Task: estimate the PBE+D3(BJ) result for a 2D sheet of rhombohedral tungsten disulphide (4 layers).
Answer: computed band gap 1.04 eV
Measurements on WS2 (R3m) find an optical gap of 2.02 eV (film, 1 layer, photoluminescence band centre).

Q: What does LDA give for SnLiNa2 (space group P63/mmc)?
A: The computed band gap is 0.00 eV.

Q: What does LDA give for the (110) face of VTiSi4 (space group F222) (8.1 Å film)?
A: The computed band gap is 0.00 eV.

Q: What does GGA-PBE give for Al3Ga2As4Sb (space group R3m) (remark: doubtful: the gap is so narrow that the bands may be crossed or inverted)?
A: The computed band gap is 0.02 eV.

Q: What does HSE06@PBE give for a 2D sheet of 3R-molybdenum disulphide (2 layers)?
A: The computed band gap is 1.74 eV.

Q: What does PBE0@PBE give for wurtzite SiGe (space group P63mc)?
A: The computed band gap is 1.59 eV.
In the lab, Si0.5Ge0.5 (alloy, amorphous) shows an optical gap of 1.45 eV (film, hydrogenated a-Si,Ge:H, about 50 at.% Ge, glow discharge, Tauc plot).

Task: estimate the HSE06@PBE result for the (100) face of HfGeO4 (hafnium germanate) (space group Cmmm) (6.6 Å film).
Answer: computed band gap 3.13 eV

Task: estimate the PBE0@PBE result for the (11-20) face of HfSiC2 (space group R3m) (9.9 Å film).
Answer: computed band gap 2.19 eV

Task: estimate the GGA-PBEsol result for cubic potassium antimonide.
Answer: computed band gap 0.81 eV
Experiment gives it a band gap of 1.4 eV (cubic, p-type photocathode).

Q: What does r²SCAN give for a (110) film of Ra (about 11 Å thick)?
A: The computed band gap is 0.00 eV.

Q: What does r²SCAN give for the (11-20) face of TaMoW2N4 (space group P3m1) (5.8 Å film)?
A: The computed band gap is 0.00 eV.

Task: estimate the HSEsol result for the (0001) face of tellurium-I (9.9 Å film).
Answer: computed band gap 0.00 eV
Experiment gives bulk Te (hexagonal, P3121) a band gap of 0.34 eV.

Task: estimate the GGA-PBEsol result for the (010) surface of NaLiS2 (space group C2/m) (4.6 Å film).
Answer: computed band gap 1.80 eV

Q: What does GGA-PBEsol give for the (001) face of B1 lithium chloride (10.3 Å film)?
A: The computed band gap is 5.92 eV.
When bulk LiCl (NaCl structure, Fm-3m) is measured, the band gap is 9.4 eV.

Task: estimate the GGA-PBE result for the (11-20) face of PtLi (space group P-6m2) (5.5 Å film).
Answer: computed band gap 0.00 eV

Q: What does GGA-PBE give for the (10-10) face of wurtzite silicon carbide (5.4 Å film, hydrogen-capped)?
A: The computed band gap is 3.43 eV.
Experiment gives bulk SiC (2H, P63mc) a band gap of 3.3 eV (indirect).

Task: estimate the GGA-PBE result for the (100) face of Al2Ga (space group C2/m) (14.1 Å film).
Answer: computed band gap 0.00 eV

Q: What does revPBE give for a (111)-oriented slab of Nb (niobium metal) (about 10 Å thick)?
A: The computed band gap is 0.00 eV.

Q: What does GGA-PBEsol give for ordered Hf0.5Ti0.5O2 (space group I41/a)?
A: The computed band gap is 3.22 eV.
In experiments on Hf0.5Ti0.5O2 (orthorhombic, Pbcn), the optical gap is 3.42 eV (nanostructure, nanocrystalline sputtered film, allowed indirect transition, optical transmission).

Q: What does r²SCAN give for the (100) surface of Ga5P2As3 (space group Imm2) (3.9 Å film)?
A: The computed band gap is 2.01 eV.
When bulk GaAs0.6P0.4 (alloy, F-43m) is measured, the band gap is 1.91 eV (300 K).

Q: What does HSE06@PBE give for GaIn3Se3S (space group P3m1)?
A: The computed band gap is 1.06 eV.

Task: estimate the PBE0@PBE result for the (100) face of ZnCl2 (zinc dichloride) (space group Pna21) (12.8 Å film).
Answer: computed band gap 5.52 eV

Task: estimate the HSE06@PBE result for a sheet of Ga2TeSe (space group Cm) (1 layer).
Answer: computed band gap 2.14 eV
Experimentally, GaTe0.5Se0.5 (alloy, monoclinic, C2/m) has a band gap of 1.8 eV (nanostructure, photoluminescence).

Q: What does GGA-PBEsol give for Co2Fe (space group I4/mmm)?
A: The computed band gap is 0.00 eV.

Task: estimate the GGA-PBE result for the (001) face of ordered Sn0.5Ge0.5O2 (space group I41/a) (10.7 Å film).
Answer: computed band gap 1.36 eV

Task: estimate the r²SCAN result for B2PN (space group P-4m2).
Answer: computed band gap 0.70 eV

Q: What does rev-vdW-DF2 give for Ge2SSe (space group P21/m)?
A: The computed band gap is 0.94 eV.
As measured, Ge2SSe (alloy, Pnma) has a band gap of 1.38 eV (polarised absorption and photoreflectance).

Q: What does r²SCAN give for the (100) face of ordered In0.8Ga0.2Sb (space group Imm2) (9.1 Å film)?
A: The computed band gap is 0.90 eV.
Measurements on bulk In0.8Ga0.2Sb (alloy, F-43m) find a band gap of 0.23 eV (polycrystal, 300 K, electrical and optical).

Task: estimate the PBE+D3 result for Ga3AsP2 (space group Cmc21).
Answer: computed band gap 1.16 eV

Q: What does HSE06@PBE give for the (11-20) face of ZnCdSSe (space group P3m1) (8.2 Å film)?
A: The computed band gap is 2.66 eV.
Measurements on Cd0.5Zn0.5S0.5Se0.5 (wurtzite, P63mc) find a band gap of 2.45 eV (film, 300 K, optical transmission).

Task: estimate the LDA+SOC result for a 2D sheet of PtS2 (platinum(IV) sulfide) (space group P-3m1) (2 layers).
Answer: computed band gap 0.73 eV
Experimentally, PtS2 (1T layered, P-3m1) has a band gap of 1.03 eV (few layers, film, 3.8 nm, 77 K, STS).

Q: What does vdW-DF-C09 give for the (0001) face of C40 molybdenum disilicide (11.0 Å film)?
A: The computed band gap is 0.00 eV.